Li2Ag5 [C2/m] / DFT-PBEsol / formation energy -0.1 eV per atom
CuGaO2 [Pna21] / MACE-MPA-0 (machine-learned potential) / formation energy -1.3 eV per atom
cubic tin(IV) oxide [Pa-3] / DFT (LDA) (remark: doubtful: it includes the strain energy of another functional's geometry) / formation energy -2.0 eV per atom; vs experimental value: SnO2 (P42/mnm): formation enthalpy = -138 kcal/mol (298 K)
Ti3SiO8 [Immm] / DFT-PBEsol / formation energy -3.0 eV per atom
ZnCdSn2O6 [Cm] / MACE-MPA-0 (machine-learned potential) / formation energy -1.6 eV per atom
YFe2Si2 [I4/mmm] / SevenNet-0 (machine-learned potential) / formation energy -0.7 eV per atom
Mn2CoIrSi2 [Pmc21] / PET-OMat-S (machine-learned potential) / formation energy -0.5 eV per atom
BeZnO2 [P3m1] / SevenNet-l3i5 (machine-learned potential) / formation energy -1.9 eV per atom
HfTiO4 [C2/m] / r2SCAN+rVV10 / formation energy -3.6 eV per atom; vs experimental value: HfTiO4 (orthorhombic alpha-PbO2 type, disordered, Pbcn): formation enthalpy = -2034 kJ/mol (powder, 298 K, oxide-melt solution calorimetry with tabulated oxide enthalpies)
MgHgS2 [P4/mmm] / DFT-PBEsol (remark: doubtful: it includes the strain energy of another functional's geometry) / formation energy -0.7 eV per atom
In4Al2N4AsP [Cm] / MS2 (remark: doubtful: it includes the strain energy of another functional's geometry) / formation energy -0.2 eV per atom
LiBiI4 [Imma] / SevenNet-0 (machine-learned potential) / formation energy -0.9 eV per atom
Al4P2AsSb [R3m] / PBE+D3(BJ) (remark: doubtful: it includes the strain energy of another functional's geometry) / formation energy -0.4 eV per atom
Hf3Zn2CoGa3 [P-6] / DFT-PBEsol / formation energy -0.4 eV per atom
In3AsP2 [P4mm] / DFT-PBE / formation energy 0.0 eV per atom
InBAl8As6Sb4 [Pm] / PET-OMAD-S (machine-learned potential) / formation energy -0.1 eV per atom
Cs3RbGa4S8 [C2] / DFT-r2SCAN / formation energy -1.2 eV per atom
orthorhombic cesium tetrahydroaluminate / DFT-PBE / formation energy -0.2 eV per atom; vs experimental value: CsAlH4 (phase not stated): formation enthalpy = -165 kJ/mol (298 K)
HfTiSi4 [Amm2] / DFT (LDA) (remark: doubtful: it includes the strain energy of another functional's geometry) / formation energy -0.7 eV per atom
Sr2HfZrO6 [P4/mbm] / MACE-MPA-0+D3(BJ) (machine-learned potential) / formation energy -3.6 eV per atom
AgGaSbCl [R3m] / SevenNet-0 (machine-learned potential) / formation energy -0.3 eV per atom
Li3PSe3S [Cm] / DFT (LDA) / formation energy -0.8 eV per atom
TiW [P21/m] / DFT-PBE / formation energy 0.0 eV per atom
cubic boron monoarsenide [F-43m] / DFT-r2SCAN / formation energy -0.1 eV per atom